| Compound | Space group | Case | experiment | Method | Remark | Result |
|---|---|---|---|---|---|---|
| calcium disilicide (CaSi2) | P4332, No. 212 | neutral Ca antisite on the Si site, 24-atom cell, Si-rich | - | PBE+D3 | doubtful: it includes the strain energy of another functional's geometry | E_f 2.08 eV |
| TaNb2CN2(001) slab | Immm, No. 71 | 4.7 Å film | - | PBEsol | - | workfunction 3.68 eV |
| PdNiSi2 | Pmn21 | (100) surface, 6.8 Å film | - | PBE | - | workfunction 4.64 eV |
| Hf3ZrSSe7 | Cm | sheet, 1 layer | - | PET-MAD-S 1.6+D3(BJ) (machine-learned potential) | - | E_form -1.51 eV/atom |
| MnP-type chromium monophosphide | Pnma, No. 62 | - | formation enthalpy = -106.7 kJ/mol (298 K, relative to red phosphorus) | PBE | - | E_form -0.56 eV/atom |
| CuGaSSe(11-20) slab | P3m1, No. 156 | 7.7 Å film | - | r2SCAN+rVV10 | - | EA 4.34 eV |
| ordered In0.5Ga0.5N | P3m1, No. 156 | under +2.4% of biaxial strain in the (0001) plane (on the ordered crystal's own axes) | In0.5Ga0.5N (alloy, wurtzite, P63mc): band gap = 1.75 eV (film, 295 K, optical absorption) | PBE | - | theoretical largest eigenvalue gap in the neighborhood of the Fermi level 0.286 eV; theoretical HOMO-LUMO gap 0.286 eV |
| ordered Mg0.75Cd0.125Zn0.125O | P4/mmm, No. 123 | neutral Zn antisite on the Mg site (site 2 of 3), 32-atom cell, from the pure elements | - | PBEsol | doubtful: it includes the strain energy of another functional's geometry | E_f 2.73 eV |
| CdI2-type hafnium(IV) selenide | - | two-dimensional (2D) nanosheet, 2 layers | - | LAK | - | ionization energy 5.85 eV |
| orthorhombic germanium monoselenide | - | - | a = 10.818, b = 3.833, c = 4.388 Å (powder XRD, on the paper's own axes) | r2SCAN+rVV10 | - | lattice parameter a 11.00 Å; length of lattice vector b 3.801 Å; unit-cell edge length c 4.549 Å |
| wurtzite zinc(II) sulfide(10-10) slab | - | 6.7 Å film | ZnS (phase not stated): ionisation energy = 7.5 eV | LDA | - | ionization energy 6.33 eV |
| Nb2SC MAX phase | P63/mmc | neutral Nb vacancy, 32-atom cell | - | PBE | - | density of electronic states g(E) within roughly 0.4 eV on either side of the Fermi level 0.382 states/eV per atom |
| TaMoN(100) slab | P4/nmm, No. 129 | 6.2 Å film | - | LDA | - | workfunction 3.74 eV |
| beta-Si3N4 | P63/m | Ga substituting for Si, 8.33% Ga | - | PBEsol | doubtful: the moment doesn't fit the electron count, so bands are partly filled on this k-mesh | total spin moment per cell 0.727 Bohr magnetons; largest local spin magnetic moment μ_spin 0.138 Bohr magnetons |
| ordered BiSbS0.5Te2.5 | Pm, No. 6 | - | - | PBE+D3(BJ) | - | lattice parameter a 7.387 Å; length of lattice vector b 4.257 Å; unit-cell edge length c 10.24 Å; theoretical density 7.077 g cm⁻³; average nearest-neighbor distance 2.952 Å; lattice parameter β (conventional cell) 104.0 ° |
| corundum-type In2O3 | R-3c | (0001) surface, 4.9 Å film | In2O3 (Ia-3): ionisation energy = 8.15 eV | HSE06@PBE | - | ionization energy 6.82 eV |
| ordered In0.5Al0.5Sb | P3m1, No. 156 | neutral vacancy on the In sublattice (site 1 of 3), 36-atom cell, from the pure elements | - | PBEsol | doubtful | E_f 1.88 eV |
| ordered Mg0.25Cd0.75O(010) slab | Amm2, No. 38 | 12.9 Å film | - | HSE06 | - | theoretical smallest direct gap 1.685 eV |
| MnAu2(001) slab | I4/mmm, No. 139 | 17.2 Å film | - | PBEsol | - | average nearest-neighbor distance 2.739 Å; extent of the slab's atomic coordinates along the surface normal 15.72 Å; minimum distance between any two atoms 2.730 Å |
| ordered Sb2S0.5SeTe1.5 | Cm, No. 8 | - | - | PET-MAD-S 1.6+D3(BJ) (machine-learned potential) | - | GH 17.78 GPa; VRH Young's modulus 44.09 GPa |
| trigonal tellurium | - | Sb at a substitutional site, 3.7% Sb | - | PBE+D3(BJ) | doubtful | average bond length at the dopant site (2 nearest neighbors) 2.941 Å; relative change in volume per atom 2.495 % |
| CrBr3 | - | sheet | - | PBE | doubtful: it includes the strain energy of another functional's geometry | E_form -0.91 eV/atom |
| ordered In0.5Al0.5N | - | (11-20) thin film, about 8 Å thick (on the ordered crystal's own axes), with Y for the outermost In | - | r2SCAN | - | ionization energy 3.71 eV |
| Nb6AlSiC4 | P-6m2, No. 187 | B replacing C (site 2 of 2), 1 in 16 | - | PBEsol | - | density of electronic states g(E) within roughly 0.4 eV on either side of the Fermi level 0.362 states/eV per atom |
| InSc3Al2N6 | Cm, No. 8 | - | - | r2SCAN | doubtful: it includes the strain energy of another functional's geometry | E_form -1.47 eV/atom |
| Zr3CN2(001) slab | I4/mmm, No. 139 | 14.0 Å film | - | PBE | - | average nearest-neighbor distance 2.272 Å; extent of the slab's atomic coordinates along the surface normal 11.67 Å; minimum distance between any two atoms 2.186 Å |
| KFe2As2 | I4/mmm, No. 139 | neutral vacancy on the K sublattice, 25-atom cell | - | PBEsol | - | density of electronic states g(E) within roughly 0.4 eV on either side of the Fermi level 0.811 states/eV per atom; spin polarization near the Fermi level -58.67 %; total spin moment per cell 7.967 Bohr magnetons; largest local spin magnetic moment μ_spin 1.188 Bohr magnetons |
| WSTe | R3m, No. 160 | two-dimensional (2D) nanosheet, 1 layer | - | PBE | doubtful | EA 4.44 eV |
| ordered Ge0.5Sn0.5C(11-20) slab | R3m, No. 160 | 6.8 Å film | - | PBEsol | - | workfunction 4.28 eV |
| AgCuSn(001) slab | I4/mmm, No. 139 | 13.3 Å film | - | PBEsol | - | density of electronic states g(E) within roughly 0.2 eV on either side of the Fermi level 0.454 states/eV per atom |
| ordered In0.5Ga0.5Te0.5Se0.5 | Ima2, No. 46 | - | - | PBE | doubtful: it includes the strain energy of another functional's geometry | energy of mixing ΔE_mix (reference states: InGaSe2 and InGaTe2, both in space group I4/mcm) 10.41 meV per atom |
| PdTeSe(11-20) slab | P3m1, No. 156 | 3.9 Å film | - | PBE | doubtful: it includes the strain energy of another functional's geometry | surface energy per unit area 0.49 J m⁻² |